Crystal, Space group, Case, Functional, Remark, Result, experiment
2H-Si0.5Ge0.5, -, biaxially strained by +2.4% in the (0001) plane, Tersoff (force field), -, mean atomic volume 22 Å^3/atom, -
α-Ti3AlC2, -, "[0001] axis strained by +3%, remaining dimensions unchanged", DFT (PBEsol), -, avg. NN distance r_NN 2.237 angstrom; d_min(Al–first shell) 2.962 angstrom; largest Al–ligand distance in the first coordination shell 3.051 angstrom, -
wurtzite BeO, P63mc, +1.6% biaxial strain in the (10-10) plane, DFT (PBEsol), without LO-TO splitting, maximum zone-center phonon frequency (no LO-TO splitting) 856 cm⁻¹, "unstrained BeO (bromellite, P63mc): highest zone-centre phonon 1097 cm⁻¹ (Raman)"
S5 Se1 Ta1 W2, -, 2D slab, DFT (PBE), -, electronic density of states near the Fermi level (within about 0.2 eV) 0.360 states/eV per atom, -
tetragonal SrTiO3, -, -, PET-OMat-S (machine-learned potential), -, wavenumber of the lowest-lying optical phonon at the Brillouin zone centre (negative if imaginary) -134.8 cm⁻¹, -
anatase TiO2, I41/amd, -, HSEsol, -, calculated E_gap 3.5 eV, band gap 3.2 eV (anatase)
VO2, Imma, no spin, DFT-LDA, -, calculated E_gap 0.0 eV, "VO2 (monoclinic M1, P21/c): band gap 0.6 eV"
N3 Sc2 Y1, C2/m, biaxially strained by +1% in the (001) plane, DFT (PBE), -, lattice constant a 5.756 angstrom; b-axis length 9.974 angstrom; c 5.676 angstrom; D_calc 4.781 g/cm^3; avg. NN distance r_NN 2.297 angstrom; d_min(Y–first shell) 2.389 angstrom, -